DFT results

Within PBE0, GaAl3Sb2As2 (space group R3m, No. 160) is found to have a calculated VBM–CBM gap of 1.20 eV. ordered W0.5Mo0.5S2 (space group P-6m2, No. 187) ((0001) biaxial strain, ε = -3%) was studied in B3PW91, where its calculated VBM–CBM gap equals 1.90 eV. Experiment gives unstrained W0.5Mo0.5S2 (alloy, P63/mmc) a band gap of 1.4 eV (photoluminescence at ambient conditions).